formula, symmetry, case, method, remark, result, measured
Zn2SSe, P3m1, -, PBEsol, -, K0 72 GPa, -
Zr2RuN, P6_3/mmc, -, r2SCAN, -, atomic volume 15.2 Å3/atom, -
delafossite CuInO2, R-3m, at 6 GPa, PBEsol, -, K0 163 GPa, -
AgCuAl2, P3m1, -, revPBE+D3(BJ), -, mean Fermi velocity ⟨vF⟩ 8.525 10⁵ m/s, -
Ta3Ni, Pm-3m, -, PBEsol, -, atomic volume 16.0 Å3/atom, -
VNi2, Immm, on the lattice of VPt2, PBEsol, -, average nearest-neighbor distance 2.689 Å; avg. NN distance at the Ni site (12 neighbors) 2.717 Å, -
K2Te, Fm-3m, -1% uniaxial strain along [001], PBEsol, doubtful, direction-averaged hole mass mh (harmonic mean) 2.396 mₑ, -
TiSiO4, Cmmm, -, r2SCAN, -, K0 271 GPa, -
hexagonal close-packed Zr, -, -, PET-OMAD-S (machine-learned potential), -, atomic volume 22.5 Å3/atom, volume 23.28 Å³/atom (diffraction)
LiAsO3, R-3c, -, PBEsol, -, electron effective mass m* 0.41 mₑ, -
IrPtNiAl3, P4mm, -, r2SCAN, -, mean density of states in a window of roughly ±0.2 eV centred on EF 0.294 states/eV per atom, -
CaF2-type PtAl2, -, -, PET-OMAD-S (machine-learned potential), -, atomic volume 17.1 Å3/atom, volume 17.20 Å³/atom (diffraction)
GaAl2Sb3, I-4m2, -, PBEsol, -, frequency of the lowest Γ-point optical mode (negative values denote imaginary frequencies) 53.39 cm-1; isotropic average of the lattice thermal conductivity tensor at 300 K 29.96 W m⁻¹ K⁻¹; lattice contribution to the thermal conductivity normal to the c axis at 300 K 32.20 W m⁻¹ K⁻¹; directionally averaged lattice thermal conductivity at 300 K without isotope scattering 30.54 W m⁻¹ K⁻¹, -
AgAl3, P6_3/mmc, on the lattice of IrAl3, MS2, -, mean density of states in a window of roughly ±0.2 eV centred on EF 0.401 states/eV per atom, -
rock-salt CaS, -, -, PBEsol, -, isotropic average of the lattice thermal conductivity tensor at 300 K 27.63 W m⁻¹ K⁻¹; directionally averaged lattice thermal conductivity at 300 K without isotope scattering 29.73 W m⁻¹ K⁻¹, -
Be, P63/mmc, "+2.4% uniaxial strain along [0001], other dimensions held", PBEsol, -, ρ × λ parallel to the c axis 29.45 10⁻¹⁶ Ω m²; applied uniaxial stress (σ > 0 for tension) 8.865 GPa, -